r2SCANh run on CdHgZn2Se4 [P-42m] finished: theoretical E_gap = 1.31 eV
DFT-LDA run on ScAuZnAl [F-43m] finished: theoretical E_gap = 0.00 eV
HISS+SOC run on Be2HgZnTe4 [P3m1] finished: theoretical direct band gap = 1.614 eV, hole effective mass mh* harmonically averaged over directions = 0.254 mₑ, Voigt–Reuss–Hill shear modulus = 28.42 GPa, polycrystalline Young's modulus (Hill) = 72.42 GPa, elastic stiffness coefficient c11 = 87.53 GPa, elastic stiffness coefficient c12 = 33.35 GPa
PET-OMAD-S+D3(BJ) (machine-learned potential) run on Ga7As2Sb5 [R3m] finished: average volume per atom = 25.9 Å^3/atom
DFT (r2SCAN) run on Rb2HgSe [Fm-3m] finished: formation energy per atom = -0.92 eV per atom
DFT (PBEsol) run on Li5HF4 [R-3m], (0001) in-plane biaxial strain of +3%, no out-of-plane cell relaxation finished: lowest optical-branch frequency at the BZ center (negative for an imaginary mode) = 102.0 cm-1, average high-frequency dielectric constant = 2.362, static refractive index n(0) averaged over directions = 1.537, optical birefringence (extraordinary minus ordinary) = -0.053
r2SCAN+D3(BJ) run on HfSi5C6 [R3], +1.5% biaxial strain in the (0001) plane finished: average high-frequency dielectric constant = 7.930, static refractive index n(0) averaged over directions = 2.816, optical birefringence (extraordinary minus ordinary) = 0.070
SevenNet-0 (machine-learned potential) run on CaMgPt2Al [I-4m2] finished: Voigt–Reuss–Hill shear modulus = 22.33 GPa, polycrystalline Young's modulus (Hill) = 62.35 GPa, elastic stiffness coefficient c11 = 106.7 GPa, elastic stiffness coefficient c12 = 82.87 GPa, elastic stiffness coefficient c13 = 96.55 GPa, elastic stiffness coefficient c33 = 185.5 GPa
DFT (r2SCAN) run on AlP [P42/mnm], ε_[001] = +3%, uniaxial (remark: without LO-TO splitting) finished: highest Γ-point phonon frequency = 455 cm-1
DFT (PBEsol) run on Y3Rh2Ag [P4/mmm], (001) in-plane biaxial strain of +1.5%, no out-of-plane cell relaxation finished: mean nearest-neighbor separation = 2.983 Å, shortest Y–X distance (X in the first shell) = 2.943 Å, longest Y–X distance (X = first-shell neighbor) = 3.463 Å
DFT (r2SCAN) run on NbIrGa [P-62m] finished: phonon resistivity ρph perpendicular to c at T = 300 K = 67.79 μΩ-cm, c-axis resistivity due to electron-phonon scattering at 300 K = 40.58 μΩ-cm, electron-phonon coupling strength λ = 0.579, average distance an electron travels between collisions at 300 K = 5.096 nm
HSE12s run on C40 TaGe2 finished: lowest optical-branch frequency at the BZ center (negative for an imaginary mode) = 69.12 cm-1
vdW-DF-cx run on V2Al [Cmcm] finished: electronic density of states near the Fermi level (within about 0.2 eV) = 0.886 states/eV per atom
SevenNet-0 (machine-learned potential) run on Rh5Zn [P4/mmm], biaxial ε∥ = +2.4%, (001) plane finished: average volume per atom = 14.4 Å^3/atom
revTPSS run on CsNa2P [R3m] (remark: doubtful: it includes the strain energy of another functional's geometry) finished: formation energy per atom = -0.30 eV per atom
PET-OMat-S (machine-learned potential) run on Co4CuAgAl4 [Pm] finished: aggregate shear-wave velocity VS = 2.818 km/s, elastic-constant Debye temperature TD = 399.4 K
PET-OMat-S (machine-learned potential) run on Cu2TiSTe2 [C2/m] finished: formation energy per atom = -0.53 eV per atom
HLE17 run on LaAlTa2O8 [P2/m] finished: electron effective mass = 1.91 mₑ
r2SCAN+SOC run on In3AlSbP3 [Pmm2] finished: average volume per atom = 26.5 Å^3/atom
hybrid DFT (HSE06) run on Hg2Zn3S2Te3 [Imm2], +2% strain along the [100] axis, no transverse cell relaxation finished: theoretical direct band gap = 0.752 eV, total energy per atom referenced to zero strain = 2.902 meV per atom, σ (uniaxial, tension positive) = 1.664 GPa
PET-OMAD-S+D3(BJ) (machine-learned potential) run on rhombohedral Ca3SiO5 finished: average volume per atom = 13.2 Å^3/atom; vs experiment: volume 13.10 Å³/atom (diffraction)
DFT (PBEsol) run on GaAl2BN4 [I-42m] finished: lowest optical-branch frequency at the BZ center (negative for an imaginary mode) = 263.7 cm-1, average high-frequency dielectric constant = 5.222, lattice thermal conductivity (κxx + κyy + κzz)/3 at 300 K = 75.56 W/(m K), lattice thermal conductivity perpendicular to the c axis at 300 K = 79.78 W/(m K), directionally averaged lattice thermal conductivity at 300 K without isotope scattering = 78.66 W/(m K), static refractive index n(0) averaged over directions = 2.285
PET-OMat-S+D3(BJ) (machine-learned potential) run on Mg2Ge2P3Sb [C2] finished: K0 = 60 GPa
PET-OMAD-S (machine-learned potential) run on SrZrO2S [P4mm] finished: Voigt–Reuss–Hill shear modulus = 42.66 GPa, polycrystalline Young's modulus (Hill) = 110.8 GPa, elastic stiffness coefficient c11 = 199.3 GPa, elastic stiffness coefficient c12 = 54.69 GPa, elastic stiffness coefficient c13 = 70.74 GPa, elastic stiffness coefficient c33 = 90.41 GPa